DFT results

Task: estimate the r2SCAN meta-GGA result for VAlN₂ (#194).
Answer: E_f -1.37 eV per atom

In experiments on HgSe (F-43m), the volume is 28.15 Å³/atom (diffraction).
Task: estimate the r2SCAN+rVV10 result for cinnabar-type HgSe.
Answer: volume per atom 26.1 Å^3/atom

Task: estimate the r2SCAN meta-GGA result for Hf2Zn2GeSi (Pmn21).
Answer: density 10.01 g/cm^3, energy above the convex hull of competing phases 51 meV per atom, energy of cohesion 4.50 eV per atom and total density of states (TDOS) at E_F 0.15 per eV per atom

Task: estimate the r2SCAN+rVV10 result for Tl₂S (#194).
Answer: incompressibility 19 GPa

Q: What does the study of a defect (r2SCAN, along one configuration coordinate) give for Li replacing Mg in MgYLaTeSe₃ (#62)?
A: The FWHM of the defect emission band at 300 K is 0.40 eV and the HR factor of the defect is 27.6.

Experiment gives PbO (P4/nmm) a density of 9.3 g/cm³ (litharge (tetragonal)) and a cohesive energy of 3.4214 eV per atom (red, 0 K).
Task: estimate the r2SCAN+rVV10 result for α-PbO (P4/nmm).
Answer: density 9.34 g/cm^3, energy above the convex hull of competing phases -197 meV per atom and energy of cohesion 4.25 eV per atom

Q: What does r2SCANh give for Hf12PN15 (R3)?
A: The E_f is -1.67 eV per atom.

Q: What does r2SCAN+rVV10 give for BiLa₃N (#221)?
A: The incompressibility is 77 GPa.

Q: What does r2SCAN+rVV10 give for CeBa₂N₂ (#12)?
A: The E_f is -1.04 eV per atom.

Task: estimate the r2SCAN meta-GGA result for Ca9Ge2S8 (P2).
Answer: incompressibility 49 GPa

Task: estimate the r2SCAN+rVV10 result for Mg12Sb3AsN4 (P4/mmm).
Answer: E_f -0.81 eV per atom

Q: What does r2SCAN+D4 give for CuAgSb₂S₄ (#15)?
A: The density is 5.00 g/cm^3 and the energy above the convex hull of competing phases is 31 meV per atom.

Task: estimate the r2SCAN+rVV10 result for Ge₂SiO₆ (#62).
Answer: calculated energy band gap 4.18 eV

Task: estimate the r2SCAN+rVV10 result for the (110) surface of CuAu2TaTe4 (Pma2).
Answer: surface energy 0.48 J/m2

Q: What does r2SCAN+U give for the (0001) face of VAl₃O₆ (#148)?
A: The surface energy is 1.51 J/m2.

Task: estimate the HSE06 hybrid DFT result for W₂SiS₆ (#3).
Answer: calculated energy band gap 2.23 eV

Q: What does r2SCAN, against HSE06's band edges give for H in an interstitial position in B₅As₄P (#160)?
A: The donor ionisation energy (E_C − E_D) is 1.22 eV, the acceptor ionization energy is 0.73 eV, the depth of the defect's deepest level from the nearer band edge is 0.73 eV and the H⁺ interstitial formation energy at the valence band edge is 2.66 eV.

Task: estimate the r2SCAN+rVV10 result for MgBi₂O₆ (#162).
Answer: density 7.82 g/cm^3, energy above the convex hull of competing phases 118 meV per atom and energy of cohesion 4.02 eV per atom

Task: estimate the r2SCAN meta-GGA result for SiAs (#194).
Answer: volume per atom 23.9 Å^3/atom

Q: What does r2SCAN+rVV10 give for Rb₄AsBr₃ (#4)?
A: The volume per atom is 38.5 Å^3/atom.

Task: estimate the r2SCAN+rVV10 result for CsTlCaSi4O10 (P-1).
Answer: E_f -2.87 eV per atom

Q: What does HSE06 hybrid DFT give for Ba₃SiO₅ (#140)?
A: The calculated energy band gap is 5.04 eV.

Q: What does r2SCAN meta-GGA give for Al₄Ti₅Si (#83)?
A: The mean formation energy of a set of vacancies is 1.78 eV.

Task: estimate the r2SCAN+rVV10 result for the (001) face of Pb₂RbI₄Br (#140) (against: water) (remark: about 0.9 eV more on a face of like energy; the crystal distorts in a learned potential).
Answer: ionisation potential from a semi-local functional 5.25 eV and electron affinity (semilocal DFT) 2.57 eV